Q: What does revPBE give for rock-salt gallium monophosphide?
A: The calculated band gap is 0.00 eV.
Measurements on GaP (sphalerite, F-43m) find a band gap of 2.24 eV (298 K).

Q: What does PET-OMat-S (machine-learned potential) give for ordered MgS0.4Se0.4Te0.2 (I-4m2, #119) (remark: without LO-TO splitting)?
A: The ω_max(Γ) is 344 cm^-1.

Task: estimate the LDA result for FeAl3Co4 (P4/mmm, #123) (+3% biaxial strain in the (100) plane).
Answer: largest local magnetic moment (spin contribution) 2.837 Bohr magnetons

Q: What does PBE give for ordered Zr0.6Ti0.4O2 (I4/mmm, #139) (at 1.5 GPa) (remark: doubtful)?
A: The effective mass of electrons is 2.20 m_0.

Task: estimate the r2SCAN result for LaMg2 (Cmcm, #63).
Answer: enthalpy of formation -0.04 eV atom⁻¹

Task: estimate the PBEsol result for NiCoRuSi6 (I4mm, #107).
Answer: density of states within about 0.2 eV of the Fermi energy 0.395 states/eV per atom

Q: What does optB86b-vdW give for Mo3Si5C8 (P3m1, #156) (+2% biaxial strain in the (10-10) plane)?
A: The calculated band gap is 0.00 eV.

Task: estimate the PBE result for ZnNaP (P4/nmm, #129) (remark: doubtful: it includes the strain energy of another functional's geometry).
Answer: enthalpy of formation -0.42 eV atom⁻¹

Q: What does PBE+D3(BJ) give for PtZrS4 (P2/m, #10)?
A: The volume is 19.7 Å³ per atom.

Q: What does MACE-MPA-0 (machine-learned potential) give for natrite (disodium carbonate) (+2.4% biaxial strain in the (001) plane)?
A: The E(ε) − E(0) is 4.450 meV/atom and the mean biaxial stress (tension positive) is 2.359 GPa.

Task: estimate the PET-OMAD-S (machine-learned potential) result for NaNb4O5F (P4/mmm) (-2% biaxial strain in the (001) plane).
Answer: E(ε) − E(0) 15.04 meV/atom and mean biaxial stress (tension positive) -9.923 GPa

Q: What does PBEsol give for ordered Ta0.5Nb0.5Co3 (P-6m2, #187)?
A: The volume is 11.5 Å³ per atom.

Task: estimate the r2SCAN result for Al5InAs6 (Pmm2, #25) (remark: doubtful).
Answer: effective mass of electrons 0.35 m_0

Q: What does HSE06@PBE give for Cd6S5Se (Cm, #8) (+2% biaxial strain in the (001) plane)?
A: The calculated band gap is 1.84 eV.

Task: estimate the vdW-DF result for ordered In0.4Ga0.6P (C2, #5).
Answer: directionally averaged hole effective mass (harmonic mean) 0.124 m_0

Q: What does r2SCAN give for ZnCdSSe (Pm) (-1% uniaxial strain along [010])?
A: The volume is 23.9 Å³ per atom.

Task: estimate the PET-OMAD-S (machine-learned potential) result for PbAlAu2Li4 (R3m, #160).
Answer: lowest zone-center optical phonon frequency (negative if imaginary) 44.85 cm^-1

Q: What does PBEsol give for BeS2 (Cccm, #66) (+4.5% biaxial strain in the (001) plane, other dimensions held)?
A: The directionally averaged hole effective mass (harmonic mean) is 0.242 m_0, the E(ε) − E(0) is 31.08 meV/atom and the mean biaxial stress (tension positive) is 4.941 GPa.

Q: What does PBEsol give for Ni5PtPd2 (Cmmm, #65) (on the lattice of Fe2PtNi5)?
A: The avg. NN distance rNN is 2.480 Å and the average Pd-site bond length (12 nearest neighbors) is 2.520 Å.

Task: estimate the r2SCAN result for Cr3Si-type PtMo3.
Answer: calculated band gap 0.00 eV
When PtMo3 (Pm-3n) is measured, the band gap is 0 eV (A15, a metal, no gap).

Q: What does PBE give for AlSn2 (I4/mmm, #139) (-3% uniaxial strain along [110]) (remark: doubtful)?
A: The E(ε) − E(0) is -2.921 meV/atom.

Q: What does PBEsol give for PdMn (R-3m, #166) (remark: not the ground state)?
A: The volume is 14.4 Å³ per atom.
When PdMn (P4/mmm) is measured, the volume is 14.84 Å³/atom (diffraction).

Task: estimate the SevenNet-0 (machine-learned potential) result for W2CsSe6 (Fd-3m, #227).
Answer: volume 31.0 Å³ per atom

Task: estimate the PBE result for TaNbN (P4/nmm).
Answer: volume 13.2 Å³ per atom

Q: What does PET-OMat-S (machine-learned potential) give for PbZnS2 (R-3m, #166)?
A: The elastic constant C44 is 22.61 GPa, the Hill-averaged Poisson ratio is 0.424, the aggregate compressional wave velocity VP is 3.422 km s⁻¹, the aggregate shear-wave velocity VS is 1.240 km s⁻¹ and the Debye temperature from elastic constants is 151.0 K.

Task: estimate the LDA result for AlYN2 (R-3m, #166) (remark: without LO-TO splitting).
Answer: ω_max(Γ) 637 cm^-1

Task: estimate the vdW-DF result for Ir2CoSi6 (P-3m1, #164) (+2% uniaxial strain along [1-100], other dimensions held).
Answer: density of states within about 0.2 eV of the Fermi energy 0.346 states/eV per atom

Q: What does PBEsol give for wurtzite cadmium(II) sulfide (-1.2% uniaxial strain along [0001])?
A: The mean transverse strain ε_trans is 0.395 %.

Q: What does LAK give for HfSnO4 (P-4m2)?
A: The volume is 11.5 Å³ per atom.

Task: estimate the PBE result for FeRuBi2O6 (Pmm2, #25) (remark: doubtful).
Answer: a 3.814 Å, unit cell dimension b 7.646 Å, c-axis length 4.785 Å, ρ_calc 7.984 g/cm^3 and avg. NN distance rNN 2.001 Å

Q: What does PET-OMat-S+D3(BJ) (machine-learned potential) give for AlGa5N6 (P3m1, #156) (-1% biaxial strain in the (0001) plane)?
A: The volume is 11.1 Å³ per atom.

Task: estimate the PBE+U result for CrSr2BaO5 (I4/mcm, #140).
Answer: largest local magnetic moment (spin contribution) 1.930 Bohr magnetons